First-principles data

Q: What does evGW@r2SCAN give for Zn2CdMgTe2S2 in P2, #3?
A: The calculated band gap Eg is 2.33 eV.

Q: What does r²SCAN give for Hf2Pb3O7 in I4/mmm, #139?
A: The minimum optical phonon frequency ω_min at the Γ point (imaginary modes negative) is -102.2 1/cm.

Experiment gives unstrained Co2Nb (C15 Cu2Mg type, Fd-3m) a = 6.758 Å.
Q: What does r²SCAN give for C15 Co2Nb in Fd-3m, #227 (+1% uniaxial strain along [111])?
A: The length of lattice vector a is 6.685 Å, the crystallographic density Dx is 9.373 g/cm3, the mean nearest-neighbour distance is 2.493 Å, the shortest Nb–X distance (X in the first shell) is 2.762 Å, the d_max from Nb to its first coordination shell is 2.907 Å and the mean transverse normal strain is -0.258 %.

Q: What does HSE12+SOC give for V3TaHf2N6 in R32, #155?
A: The calculated band gap Eg is 0.00 eV.

Q: What does r²SCAN give for Nb2Hf2N3 in I4/mmm, #139?
A: The formation energy from the elements is -1.46 eV atom⁻¹.

Task: estimate the PET-OMat-S (machine-learned potential) result for MoCr3ZrHf in R3m, #160.
Answer: Hill-averaged shear modulus GH 62.35 GPa, E_Hill 167.2 GPa, max. Γ phonon freq. (computed cell) 344.1 1/cm, energy relative to the composition-weighted average of HfZrCr4 and HfZrMo4 in their F-43m forms 13.88 meV per atom, polycrystalline Poisson's ratio ν (Hill average) 0.341 and longitudinal wave velocity of the polycrystalline aggregate 5.313 km s⁻¹

Task: estimate the GGA-PBEsol result for V6CO2 in P-31m.
Answer: bulk modulus 257 GPa

Task: estimate the r²SCAN result for Pb3GeSSe3 in Cm, #8 (on the lattice of Pb3SnSSe3) (remark: without LO-TO splitting).
Answer: highest phonon wavenumber at q = 0 (without LO–TO splitting) 192 1/cm

Q: What does PET-OMAD-S (machine-learned potential) give for BaPdZn3 in I4mm?
A: The mean atomic volume is 20.8 Å3/atom.

Task: estimate the r²SCAN result for GaLiK2F6 in Fm-3m, #225.
Answer: formation energy from the elements -3.12 eV atom⁻¹

Measurements on TiO2 (P42/mnm) find an electronic permittivity of 6.34 (average over crystal directions). Measurements on TiO2 (phase not stated) find a refractive index of 2.9 (at 488 nm, 298 K).
Task: estimate the r2SCAN+D3(BJ) result for ramsdellite-type TiO2.
Answer: mean high-frequency relative permittivity 5.729 and static refractive index n(0) averaged over directions 2.393

Q: What does LDA give for Sn5In3Ag2Au2 in Fmm2, #42?
A: The density of states within about 0.4 eV of the Fermi energy is 0.401 states/eV per atom.